Simulation summary

With DFT (PBEsol), we obtain for Zr2PbBaO6 (Pmm2) a lattice constant a of 4.166 Å, a lattice constant b of 8.325 Å and a lattice constant c of 4.202 Å. With DFT (PBEsol), we obtain for F substituting for O (site 4 of 4) in Y2TaNbO8 (C2) (1 in 16) a lattice constant a of 6.885 Å, a lattice constant b of 10.89 Å, a lattice constant c of 5.062 Å, a mean distance from the doped site to its nearest neighbour of 2.092 Å and a change in volume per atom of 0.513 %. With DFT (LDA), we obtain for FeB-type titanium monosilicide a lattice constant a of 6.402 Å, a lattice constant b of 3.590 Å, a lattice constant c of 4.924 Å, a density of 4.457 g/cm³, a mean distance to the nearest neighbour of 2.448 Å and a shortest distance between two atoms of 2.374 Å. As measured, it has a = 6.55, b = 3.64, c = 4.99 Å (published cell of synthetic TiSi, on the paper's own axes) and a density of 4.21 g/cm³ (X-ray). With DFT (PBE), we obtain for a 2D slab of GeSe (germanium selenide) (under -1% of biaxial strain in its plane) a lattice constant a of 3.625 Å and a height between the outermost atoms of 1.461 Å.